Computed values

Calculations on Na2TiO3 [#9] with HSE yield a calculated least direct gap of 5.67 eV, a density of 2.65 g/cm³ and an energy above competing phases of 59 meV/atom. Experimentally, Na2TiO3 (phase not stated) has a density of 3.19 g/cm³.
With r²SCAN, we obtain for Rb5AuSn4 [#2] a volume of 44.1 Å³/atom.
With HSE, we obtain for CsLu5Se8 [Immm] a calculated band gap of 2.19 eV.
Calculations on ordered RbI0.75Br0.25 [#221] with the RPA on the volume (on PBEsol's orbitals) yield a volume by the RPA of 46.99 Å³ per atom.
Calculations on NaCrTiO4 [Pmma] with r²SCAN yield a density of 3.72 g/cm³, an energy above competing phases of 43 meV/atom and a cohesive energy of 5.65 eV/atom.
Calculations on Ba3Mn2O8 (barium hypomanganate) [#166] with constrained RPA (on PBEsol's bands without spin) yield a repulsion U in the frontier d bands by constrained RPA of 3.3 eV, a Hund's coupling J in the frontier d bands by constrained RPA of 0.37 eV, a ratio U/W of the frontier d bands by constrained RPA of 6.07 and a ratio of the cost of moving an electron between two ions to its orbitals' spread by hopping of 7.52.
Calculations on RbGeCl3 [R3m] with HSE yield a calculated least direct gap of 2.04 eV. Measurements on RbGeCl3 (P21/m) find an optical gap of 3.9 eV (powder, UV-visible absorption edge).
With r2SCAN+rVV10, we obtain for CaVP2Se6 [P-31c] (remark: the magnetic order is undecided) a largest atomic moment of 2.42 μB, a magnetisation of 0.00 T and a lead of parallel spins over the best other order of 0.0 meV per magnetic atom.
Calculations on PdTaTe5 [#63] with GGA-PBE yield a volume of 30.1 Å³/atom.
Calculations on CsNaMoO4 [#7] with r2SCANh yield a calculated least direct gap of 6.13 eV, a density of 3.27 g/cm³ and an energy above competing phases of 36 meV/atom.
With r²SCAN, we obtain for W3Re [#223] a density of 19.45 g/cm³, an energy above competing phases of 36 meV/atom, a cohesive energy of 7.83 eV/atom and a states at Fermi level of 0.81 per eV per atom.
With HSE, we obtain for Li6MgMoO6F2 [#225] a calculated band gap of 3.93 eV.